Formula  Symmetry  Case  Theory  Remark  Result  experimental value
In2GaAl2P5  I-4m2  -  MACE-MPA-0 (machine-learned potential)  without LO-TO splitting  highest phonon wavenumber at q = 0 (without LO–TO splitting) 415 1/cm  -
Ag2GaAlSe4  I-4  -  LDA  -  volume per atom 24.1 Å3/atom  -
TaAlC2  P4/mmm  in the HfAlC2 lattice  HISS+SOC  -  density of states within about 0.2 eV of the Fermi energy 0.131 states/eV per atom  -
HfTi2Ru  P4/mmm  -  HISS  -  calculated band gap 0.00 eV  -
SnBr2I2  C2/c  -  SevenNet-0+D3(BJ) (machine-learned potential)  -  enthalpy of formation -0.85 eV atom⁻¹  -
tungsten trioxide  P-421m  +1.5% isotropic strain within the (001) plane  PBEsol  -  energy difference ΔE with respect to the unstrained lattice 2.976 meV atom⁻¹; mean in-plane stress (negative in compression) 1.955 GPa  -
Pb2ScNbO6  P4/mmm  -  HSE06  doubtful: it includes the strain energy of another functional's geometry  enthalpy of formation -2.29 eV atom⁻¹  -
Zr2CS MAX phase  P63/mmc  -  MACE-MPA-0 (machine-learned potential)  -  volume per atom 15.5 Å3/atom  volume 15.12 Å³/atom (diffraction)
La2MnZnN  P4/mmm  -  rMGGAC  -  density of states within about 0.4 eV of the Fermi energy 0.589 states/eV per atom; maximum spin magnetic moment on a single atom 3.644 μ_B  -
ZrNbSn  I4/mmm  -  PBEsol  -  density of states within about 0.4 eV of the Fermi energy 0.607 states/eV per atom  -
CsRbSrS2O8  R3m  -  PBEsol  -  lowest Γ-point phonon frequency excluding acoustic modes (imaginary reported as negative) -55.78 1/cm; mean high-frequency relative permittivity 2.690; long-wavelength index of refraction (isotropic average) 1.640; ne − no -0.019  -
Zr2HfN3  Immm  -  PBEsol  -  volume per atom 11.7 Å3/atom  -
InAl5Sb6  C222  -  r2SCAN  -  enthalpy of formation -0.26 eV atom⁻¹  -
h-boron nitride  P63/mmc  sheared by +2.4% between the [11-20] and [0001] axes  QSGW  doubtful: the step to a band edge, which was taken from another method's bands, may not hold here  calculated lowest direct band-gap energy E_dir 7.352 eV  BN (hexagonal (layered), P63/mmc): smallest direct gap 6.42 eV (film, 300 K, photocurrent excitation spectroscopy)
NiAg2Si  I4/mmm  -  PBEsol+DMFT  -  maximum long-time d-shell magnetic moment in the paramagnetic phase 0.090 μ_B; maximum short-time (τ = 0) d-shell moment 0.964 μ_B; QP mass enhancement 1.262  -
NbAl2  P6/mmm  -  SCAN  -  density of states within about 0.2 eV of the Fermi energy 0.610 states/eV per atom; mean Fermi speed 4.089 10⁵ m/s  -